{"compound": "rutile-type silicon dioxide", "method": "DFT-r2SCAN", "volume [Å³/atom]": 7.8, "experimental value": "volume = 7.77 Å³/atom (diffraction)"}
{"compound": "Ti₂Ag₅B₂", "space_group": "#164", "method": "DFT-r2SCAN", "density [g/cm³]": 8.28, "energy above competing phases [meV/atom]": 50, "cohesive energy [eV/atom]": 4.36, "states at Fermi level [per eV per atom]": 0.29}
{"compound": "Ba6Mg12Bi11Sb", "space_group": "P31m", "system": "(11-21) surface", "method": "DFT-r2SCAN", "surface energy [J/m2]": 0.51}
{"compound": "KVS₂", "space_group": "#166", "method": "DFT-r2SCAN", "remark": "the magnetic order is undecided", "magnetic moment [μB/atom]": 0.50}
{"compound": "TlCuSe4", "space_group": "P21/c", "method": "r²SCAN+rVV10", "computed band gap [eV]": 0.75}
{"compound": "Ca4N2F", "space_group": "P4/mmm", "method": "DFT-r2SCAN", "volume [Å³/atom]": 17.5}
{"compound": "ScAlTeO₆", "space_group": "#149", "method": "DFT-HSE06", "formation energy [eV/atom]": -2.38}
{"compound": "Cu7Be6", "space_group": "I4/mmm", "method": "DFT-r2SCAN", "magnetic moment [μB/atom]": 0.00}
{"compound": "lutetium scandium oxide (022̄1)", "space_group": "#148", "method": "r²SCAN+rVV10", "surface energy [J/m2]": 1.78}
{"compound": "SbTeI", "space_group": "C2/m", "system": "(20-3) surface", "method": "r²SCAN+D4", "surface energy [J/m2]": 0.20}
{"compound": "beryllium orthosilicate", "space_group": "#7", "system": "temperature: 300, grain: 20", "method": "Boltzmann equation in r²SCAN", "mean lattice thermal conductivity at 300 K by the Boltzmann equation in r2SCAN [W/(m K)]": 78.78, "lattice thermal conductivity in its worst direction at 300 K by the Boltzmann equation in r2SCAN [W/(m K)]": 62.14, "ratio of the best direction's lattice thermal conductivity to the worst's at 300 K by the Boltzmann equation in r2SCAN": 1.54, "mean width of the phonons, as a share of their frequency, at 300 K by the Boltzmann equation in r2SCAN [%]": 0.33, "share of the lattice thermal conductivity that is tunnelling between modes at 300 K by the Boltzmann equation in r2SCAN [%]": 0.23, "mean lattice thermal conductivity in r2SCAN at 300 K in grains of 20 nm [W/(m K)]": 14.1}
{"compound": "MoO2F", "space_group": "P4/mmm", "method": "DFT-r2SCAN", "computed band gap [eV]": 0.00}
{"compound": "AgBS2", "space_group": "I-42d", "system": "wavelength: 355, thickness: 2000, diameter: 80, bias: 5, gap: HSE06, bands: semilocal", "method": "a photodiode's simulation (drift-diffusion, with HSE06's gap and AMSET on r²SCAN's bands)", "photodiode bandwidth [GHz]": 3.98, "quantum efficiency at 355 nm [%]": 57, "bandwidth-efficiency product [GHz]": 2.25, "saturation current density [A/cm²]": 588.0}
{"compound": "orthorhombic yttrium tungstate", "method": "r²SCAN+rVV10", "magnetic moment [μB/atom]": 0.00}
{"compound": "YBiTe", "space_group": "I4/mmm", "method": "r²SCAN+rVV10", "volume [Å³/atom]": 29.6}
{"compound": "Cs2TlCuVTe4", "space_group": "Pna21", "method": "DFT-r2SCAN", "volume [Å³/atom]": 38.0}
{"compound": "BSCl", "space_group": "P63mc", "method": "r²SCAN+rVV10", "shear modulus [GPa]": 28, "Young's modulus [GPa]": 69}
{"compound": "Ag₂CuO₄", "space_group": "#4", "method": "Meep, on r²SCAN+U with the gap of HSE06", "wire-grid extinction ratio at 365 nm [dB]": 35.1, "wire-grid transmittance at 365 nm [%]": 63}
{"compound": "tungsten monophosphide (001)", "space_group": "#109", "method": "DFT-r2SCAN", "surface energy [J/m2]": 1.92}
{"compound": "Ag₄AsPS₆", "space_group": "#8", "method": "DFT-r2SCAN", "computed least direct gap [eV]": 1.78}
{"compound": "BiSbAsTe₃SI", "space_group": "#160", "method": "HSE06 with spin-orbit coupling", "spin splitting at the conduction edge in HSE06 [meV]": 296, "linear coefficient of the conduction edge's spin splitting in HSE06 [eV Å]": 4.17, "share of Rashba's pattern in the conduction edge's spins in HSE06 [%]": 100, "share of the conduction edge's spins on one axis in HSE06 [%]": 50, "overall share of the conduction edge's spins on one axis in HSE06 [%]": 50, "valley splitting of the valence edge in HSE06 [meV]": 0.000}
{"compound": "Fe2VO5", "space_group": "C2/c", "method": "HSE06, on the structure from r²SCAN+U, of the electrons alone, at long wavelengths", "refractive index": 2.506, "birefringence": 0.125}
{"compound": "Bi(PO3F)(IO3)", "space_group": "P21/c", "method": "r²SCAN+rVV10", "density [g/cm³]": 5.85, "energy above competing phases [meV/atom]": 21, "cohesive energy [eV/atom]": 4.12}
{"compound": "aluminium oxide", "space_group": "#12", "method": "DFT-r2SCAN", "volume [Å³/atom]": 10.1, "experimental value": "volume = 9.37 Å³/atom (diffraction)"}
{"compound": "BeIn2S4", "space_group": "Fd-3m", "method": "DFT-HSE06", "magnetic moment [μB/atom]": 0.00}
{"compound": "Na₄Li₈Sn₃Sb", "space_group": "#221", "method": "DFT-r2SCAN", "shear modulus [GPa]": 20, "Young's modulus [GPa]": 48}
{"compound": "YZnSi", "space_group": "#187", "method": "DFT-r2SCAN", "density [g/cm³]": 5.15, "energy above competing phases [meV/atom]": -44, "cohesive energy [eV/atom]": 4.14, "states at Fermi level [per eV per atom]": 0.39}
{"compound": "HfRhBi", "space_group": "#216", "method": "r²SCAN+rVV10", "formation energy [eV/atom]": -0.74}
{"compound": "KNaNi₂O₄", "space_group": "#12", "method": "DFT-HSE06", "computed band gap [eV]": 2.36}
{"compound": "Zr₅SnTe₂", "space_group": "#140", "method": "isotropic Eliashberg theory in r²SCAN", "superconducting temperature by isotropic Eliashberg theory in r2SCAN [K]": 8.2}
{"compound": "Ca₂Sb₂Te₂S₃", "space_group": "#164", "method": "r²SCAN+rVV10", "bulk modulus [GPa]": 38}
{"compound": "Pb₃GeS₄", "space_group": "#6", "method": "DFT-r2SCAN", "formation energy [eV/atom]": -0.54}